Computed values

1. ZrSn3S7Te in P3m1, trigonal, [1-100] axis strained uniaxially by -0.8%: vdW-DF2 density of states within about 0.4 eV of the Fermi level 0.190 states/eV per atom
2. PtTaF6 in C2/m: r2SCAN+rVV10 lattice constant a 8.102 Å, lattice constant b 6.051 Å, lattice constant c 4.920 Å, density 7.079 g/cm³, mean distance to the nearest neighbour 1.949 Å, β of the conventional cell 107.6 °
3. C16H11IO in P1, triclinic: GLLB-SC theoretical smallest direct gap 3.159 eV
4. RbNaGeF6 in P312, trigonal: PBEsol lowest optical phonon at the zone centre (negative if imaginary) 47.52 cm⁻¹, mean electronic relative permittivity 1.849, long-wavelength refractive index (mean over directions) 1.360, birefringence (extraordinary less ordinary index) -0.005
5. ordered Mg0.5Zn0.25Cd0.25O in P1, triclinic, ordered P1 structure: HSE06 median energy of the optical transitions 10.66 eV
6. Ca4Ti3O10 in I4/mmm, at 5 GPa: HSE06 lattice constant a 3.807 Å, lattice constant c 26.91 Å, density 3.951 g/cm³, mean distance to the nearest neighbour 2.031 Å, shortest distance from Ti to its first shell of neighbours 1.902 Å, longest distance from Ti to its first shell of neighbours 1.949 Å
7. Ru3In2B2 in Cmmm, orthorhombic: LDA (remark: doubtful: it includes the strain energy of another functional's geometry) formation energy -0.1 eV per atom
8. ordered GaTe0.25Se0.25S0.5, two-dimensional structure, uniaxially strained by -1.5% along a shortest lattice vector: PBEsol (remark: doubtful) electron affinity 4.0 eV
9. ordered Zn0.5Cd0.5SiAs2 in I-4, tetragonal: HSE06 (remark: without LO-TO splitting) highest zone-center phonon 403 cm⁻¹
10. C34H24Se2 in C2/c, monoclinic: MACE-MPA-0+D3(BJ) (machine-learned potential) (remark: doubtful: it relaxed to a cell whose proportions differ from the given one's by over 8%) shear modulus (Hill average) 4.01 GPa, Young's modulus (Hill average) 10.98 GPa, Poisson's ratio (Hill average) 0.368
11. Ti3AuIn2 in P4/mmm, tetragonal: HSE06 density of states within about 0.2 eV of the Fermi level 0.568 states/eV per atom
12. ordered HfCuGe0.5Si0.5As in P-4m2, tetragonal: HSE06 formation energy -0.6 eV per atom
13. Mn2Au5Si in Pbam, orthorhombic: optB86b-vdW theoretical band gap 0.0 eV
14. Na5CuO2Te in P4/mmm: MACE-MPA-0 (machine-learned potential) lowest optical phonon at the zone centre (negative if imaginary) 88.09 cm⁻¹
15. Se3S in P1, triclinic: rev-vdW-DF2 theoretical band gap 1.0 eV
16. RhAuCu4 in Pmmm, orthorhombic: PET-OMAD-S (machine-learned potential) lowest optical phonon at the zone centre (negative if imaginary) 66.03 cm⁻¹
17. Hf2InGe in P4/mmm, tetragonal: r2SCAN reflectance at 589 nm 63.39 %, refractive index at 589 nm 3.305, extinction coefficient at 589 nm 4.192, refractive index at 193 nm 1.540, extinction coefficient at 193 nm 2.462
18. Mn2SbBi in R-3m, rhombohedral, fixed Sc2SbBi cell: SOGGA magnetic moment 2.0 μB per atom
19. CaTiCl6 in R-3: TPSSh volume 27 Å³ per atom
20. LuCu3P2 in P-3m1: HSE06 volume 15 Å³ per atom
21. C4H8N2S2 in C2/c, at 2 GPa: PET-MAD-S 1.6+D3(BJ) (machine-learned potential) volume 8 Å³ per atom; vs experimental value: C4H8N2S2 (C2/c) at ambient pressure: volume = 9.57 Å³/atom (273 K, diffraction)
22. manganese monotelluride (MnTe) in P63/mmc, hexagonal: HSEsol (remark: not the ground state) magnetic moment 2.3 μB per atom
23. La2ScInO6 in P21/c, monoclinic, 9 GPa: PBEsol (remark: doubtful) hole mass (harmonic mean over directions) 1.296 m_e
24. hexagonal zirconium(II) oxide, (0001) biaxial strain, ε = +1%: r2SCAN volume 13 Å³ per atom; vs experimental value: unstrained ZrO (Fm-3m): volume = 12.33 Å³/atom (diffraction)